[r2SCAN+SOC] tetragonal MgCd2Be2Te5 [I-4m2, no. 119]: hole eff. mass (directional harmonic avg.) = 0.291 mₑ
[PBEsol] tetragonal Zr2AgIn [P4/mmm, no. 123]: E_form = -0.24 eV per atom
[optPBE-vdW] RbGaAsH [P3m1]: lowest zone-center optical phonon frequency (negative if imaginary) = 74.84 1/cm
[LDA] titanite-type CaAlSiO4F (remark: doubtful: it includes the strain energy of another functional's geometry): E_form = -3.48 eV per atom [measured: formation enthalpy -2728 kJ/mol, or -3.534 eV/atom (298.15 K, thermodynamic retrieval using the calorimetric entropy)]
[r²SCAN] orthorhombic B2NP [Pmn2_1, no. 31], -1.5% uniaxial strain along [010]: lattice constant a = 2.889 angstrom, cell length b = 4.988 angstrom, unit-cell edge length c = 4.750 angstrom, density = 3.231 g/cc, mean nearest-neighbor separation = 1.673 angstrom, shortest N–neighbor distance in the first coordination shell = 1.569 angstrom
[r²SCAN] WMoGe2Si2 [Cm]: electron-phonon resistivity at 300 K = 17.3 micro-ohm cm
[r2SCAN+rVV10] rhombohedral IrPtNiSi3 [R3m, no. 160]: cell volume per atom = 14.7 A^3/atom
[PBEsol] MgHg2Zn2Te5 [R3m], on the lattice of CdHg2Zn2Te5: calculated direct band gap = 0.225 eV
[revTPSS] tetragonal TaIr3Al2 [P4/mmm, no. 123]: E_form = -0.87 eV per atom
[optB88-vdW] orthorhombic ZrVIr [Imma, no. 74] (remark: doubtful: it includes the strain energy of another functional's geometry): E_form = -0.71 eV per atom
[HSE06] CsRbH2S2 [Pm], +1.5% biaxial strain in the (100) plane: calculated bandgap energy = 4.10 eV
[HSE06] monoclinic Cs3KAu2Bi2 [Pm, no. 6]: ΔH_mix relative to Cs2AuBi (Cmcm) and K2AuBi (Cmcm) = 7.792 meV per atom